Computed values

MgZnPb2Br8 in C2/m, #12, -4.5% uniaxial strain along [010], other dimensions held | HSE06+D3(BJ) | calculated band gap 3.09 eV
WAlS4 in Cmmm, #65, +3.6% shear strain between [100] and [001] | DFT (PBEsol) | calculated band gap 0.00 eV
SrSiO3 in Pm-3m | HSE06 hybrid DFT | calculated band gap 4.76 eV
Cu2Ga2S3Te in P3m1 | r2SCAN+D3(BJ) | calculated band gap 0.00 eV
ordered Sn0.5Ge0.125Si0.375 in R3m, #160 | SCAN+rVV10 | calculated band gap 0.00 eV
GaAl2NP2 in P3m1, -0.5% biaxial strain in the (0001) plane | mBJ | calculated band gap 0.90 eV
RuCu in P4/mmm, #123, on the lattice of RuIr | DFT-LDA | calculated band gap 0.00 eV
orthorhombic perovskite yttrium indate, +3% biaxial strain in the (001) plane | DSH+SOC | calculated band gap 5.11 eV; vs experimental value: unstrained YInO3 (P63cm): band gap = 3.8 eV (powder, diffuse reflectance edge)